Formula  Symmetry  Case  Functional  Volume [Å³/atom]  experimental value
Cd4SeS3  Amm2  -  Stillinger-Weber (force field)  27.9  -
KGeSb  P6_3mc  -  r2SCAN+SOC  32.1  -
Ta3MoZn2C2  P3m1  -  PBEsol  13.8  -
Li2InAlSeS3  Cm  -  HSE06  21.8  -
Ga2AlN3  I-4m2  -1.5% biaxial strain in the (110) plane  PBEsol  10.9  -
Si5C3  R3m  -  Tersoff (force field)  12.1  -
PtAlO2  R-3m  -  PBEsol  10.3  -
Fr2K2OBr2  I4/mmm  -  PET-MAD-S 1.6 (machine-learned potential)  37.6  -
CrB-type ZrNi  -  -  PBEsol  16.2  volume = 16.65 Å³/atom (diffraction)
BaHBrCl  Pm  at 2 GPa  HSE06  25.6  -
Lu10CuAu  I4/mmm  +2.4% uniaxial strain along [001]  SOGGA  25.4  -
InAl2N3  Imm2  +1.2% biaxial strain in the (001) plane  PBEsol  12.0  -
Sr2Li2SSeF2  P4mm  -  TPSS  18.5  -
Zn4S3Se  P-4m2  -  r²SCAN  20.3  -
Sr2AlAsO6  Fm-3m  -  vdW-DF-cx  10.8  -
NaInS2  C2  -  r²SCAN  23.0  NaInS2 (R-3m): volume = 20.76 Å³/atom (diffraction)
zinc-blende CdSe  -  -3% uniaxial strain along [110]  N12  28.2  unstrained CdSe (P63mc): volume = 28.05 Å³/atom (diffraction)
Mg2Zn4SSe2Te3  Pm  -  r²SCAN  26.3  -
MgMnPt2  Pmmm  at 4.5 GPa  HSE06  15.0  -
ZnTa2O6  C2/m  -  r2SCAN+D3(BJ)  12.1  ZnTa2O6 (Pbcn): volume = 11.32 Å³/atom (diffraction)
GeSiC  Imm2  -3% uniaxial strain along [100]  optB88-vdW  14.4  -
PbSnTe2  R3m  +2.4% uniaxial strain along [1-100]  HISS  35.3  -
In3Ga3SSe5  Cm  -  r2SCAN+D3(BJ)  26.7  -
Mo2Ru4AgAl  R-3m  -  MACE-MPA-0 (machine-learned potential)  14.7  -
W2Mo2Si7Ge  I4mm  -  optPBE-vdW  14.1  -
TiGeO4  I-4m2  -  r2SCAN+D3(BJ)-ATM  10.9  -
BeZnSnPbAs4  I-4  -  vdW-DF2  27.4  -
FeIr3  P4/mmm  +3.6% biaxial strain in the (110) plane  TM  14.2  -
CaSeO4  I4_1/amd  -  r²SCAN  13.7  -
SrRh2SiAs  I4mm  -  HSE12s  18.0  -
In6P4AsSb  P3m1  -  PET-OMAD-S (machine-learned potential)  27.3  -
Mg8Cu2AlZn  P422  -  r²SCAN  18.9  -